DFT results

CrVO3(AsO4) (space group P1) by r2SCAN => highest magnetic moment on any atom 1.65 μB, magnetic polarization J 0.00 T, E(lowest non-FM order) − E(FM) -2 meV per magnetic atom
potassium ferrite (space group #33) by r2SCAN => E_form -1.80 eV/atom [expt.: KFeO2 (Pbca): formation enthalpy -691 kJ/mol, or -1.79 eV/atom (298 K, thermochemical tables)]
RbLa2AgSe4 (rubidium lanthanum silver selenide) (space group #166) by r²SCAN+rVV10 => E_form -1.77 eV/atom
Tl2TcF6 (thallium technetium fluoride) (space group #164) by r²SCAN+rVV10 => cell volume per atom 15.9 Å3/atom
Cs7Fe2Cl11 (cesium iron chloride) (space group #12) by r²SCAN+U+rVV10 => E_form -1.98 eV/atom
Cs4Sn3Br12 (cesium tin bromide) (space group #166), temperature: 300, doping: 20 by r²SCAN with spin-orbit coupling => conductivity effective mass at an electron concentration of 10²⁰ cm⁻³ and 300 K 0.61 m0, maximum n-type power factor at 300 K (τ = 10 fs) 7.6 μW/(cm K²), n-type PF_max (best axis, 300 K, τ = 10 fs) 11.3 μW/(cm K²), transport effective mass of holes for p = 10²⁰ cm⁻³ at 300 K 0.76 m0, power factor S²σ at optimal hole doping at 300 K for a relaxation time of 10 fs 19.8 μW/(cm K²), (S²σ)_max for hole doping along the highest-PF axis (CRTA, τ = 10 fs, T = 300 K) 21.4 μW/(cm K²)
Mg2NiSi (magnesium nickel silicide) (space group #194) by r2SCAN => theoretical energy band gap 0.00 eV
FrFeCoAs2 (space group P4/nmm), transition: Néel by r2SCAN => energy of the spin-disordered state relative to the magnetically ordered state 74 meV per spin, local magnetic moment ratio m_disordered/m_ordered 101 %, change in pressure from ordered to disordered local moments 0.9 GPa
LiAlSiS4 (space group #82) by r²SCAN+rVV10 => volumetric mass density 2.16 g/cc, energy above the lowest-energy combination of other phases 2 meV atom⁻¹, E_coh 4.37 eV/atom
RuOsTe4 (ruthenium osmium telluride) (space group #10) by r2SCAN => energy released on O2 uptake 3.06 eV per molecule, O2 uptake by weight in the first reaction step 12.0 %
NaTl2RhF6 (sodium thallium rhodium fluoride) (space group #225) by r2SCAN => volumetric mass density 7.06 g/cc, E_coh 3.78 eV/atom [expt.: density 7 g/cm³ (elpasolite, powder)]
HeFe2F6 (space group #225) by r²SCAN+U fit to orders, Monte Carlo => Néel point from a spin-model fit to magnetic orders 460 K
rubidium hexafluoroantimonate (space group #132) by r2SCAN => volumetric mass density 3.64 g/cc, energy above the lowest-energy combination of other phases 14 meV atom⁻¹, E_coh 3.85 eV/atom
Cs5AuSn4 (space group Cc) by HSE06 => theoretical energy band gap 1.35 eV
chromium(III) arsenate (space group #14) by r2SCAN => E_form -1.79 eV/atom [expt.: CrAsO4 (phase not stated): formation enthalpy -1062.1 kJ/mol (298.15 K)]
Ni2VReO6 (nickel vanadium rhenium oxide) (space group #146) by r2SCAN => highest magnetic moment on any atom 1.51 μB, magnetic polarization J 0.00 T, absolute value of the spin polarization at EF 100 %